Computed values

MnZn3 (P4/mmm), +1.6% biaxial strain in the (001) plane | PBEsol | average volume per atom 13 Å³/atom; vs measured: unstrained MnZn3 (Pm-3m): volume = 14.38 Å³/atom (diffraction)
tetragonal Al$_2$PAs (P-4m2), (001) plane strained biaxially by +2.4% | PET-MAD-S 1.6 (machine-learned potential) | average volume per atom 22 Å³/atom
monoclinic Ge$_3$Si$_8$C (Cm), -1.5% strain applied along the [100] axis | GFN1-xTB (tight binding) | average volume per atom 21 Å³/atom
monoclinic AgAuPt$_2$ (P2/m), (001) plane strained biaxially by +1.5% | PET-OMat-S (machine-learned potential) | average volume per atom 17 Å³/atom
tetragonal Zn$_2$SiO$_4$ (I4/mmm) | rigid-ion Morse (force field) | average volume per atom 10 Å³/atom; vs measured: Zn2SiO4 (R-3): volume = 12.42 Å³/atom (diffraction)
BaSnCO (P3m1) | SevenNet-0 (machine-learned potential) | average volume per atom 20 Å³/atom
Ta3Nb4N7 (I4/mmm), I4/mmm order with 19% unlike pairs | PBE | average volume per atom 11 Å³/atom
orthorhombic SnSi$_2$Ge$_3$ (Imm2), +1% strain applied along the [001] axis | GFN1-xTB (tight binding) | average volume per atom 25 Å³/atom
rhodochrosite (MnCO3) (R-3c) | PBEsol | average volume per atom 10 Å³/atom; vs measured: volume = 10.32 Å³/atom (diffraction)
monoclinic Ga$_4$As$_2$N$_3$Sb$_3$ (Cm) | PBEsol | average volume per atom 19 Å³/atom
monoclinic TiNb$_3$Ta$_2$C$_6$ (Pm), -2.4% strain applied along the [010] axis | PET-OMat-S (machine-learned potential) | average volume per atom 11 Å³/atom
Co3NiFe4 (Im-3m), -1.5% uniaxial strain along [001] | PBE | average volume per atom 12 Å³/atom
cubic Mg$_2$Si | MACE-MPA-0 (machine-learned potential) | average volume per atom 21 Å³/atom; vs measured: volume = 21.22 Å³/atom (diffraction)
rhombohedral Ru$_{11}$Mo (R32) | PBE | average volume per atom 14 Å³/atom
TiSiO4 (F-43m) | PBE | average volume per atom 21 Å³/atom
FeCo2Ni3 (P2/m), +1.5% biaxial strain in the (001) plane | MACE-MPA-0 (machine-learned potential) | average volume per atom 11 Å³/atom
calcite-type CdCO$_3$, (0001) plane strained biaxially by +1.5% | RPBE | average volume per atom 13 Å³/atom; vs measured: unstrained CdCO3 (R-3c): volume = 11.39 Å³/atom (diffraction)
rutile NbO$_2$ (P4$_2$/mnm) | PBE | average volume per atom 12 Å³/atom; vs measured: NbO2 (I41/a): volume = 11.68 Å³/atom (diffraction)
orthorhombic GaAlSc$_2$N$_4$ (Pmmm) | PBEsol | average volume per atom 10 Å³/atom
rhombohedral BiLi$_3$Te$_3$ (R3c) | PBEsol | average volume per atom 27 Å³/atom
monoclinic Sc$_2$GeHfO$_7$ (Cm), (001) plane strained biaxially by +2% | revTPSS | average volume per atom 14 Å³/atom
orthorhombic Ga$_2$InP$_3$ (Imm2) | GFN1-xTB (tight binding) | average volume per atom 23 Å³/atom
hexagonal SnSiO$_4$ (P6$_3$) | PBE | average volume per atom 20 Å³/atom
Na2O (Pn-3m) | LDA | average volume per atom 20 Å³/atom; vs measured: Na2O (Fm-3m): volume = 14.25 Å³/atom (diffraction)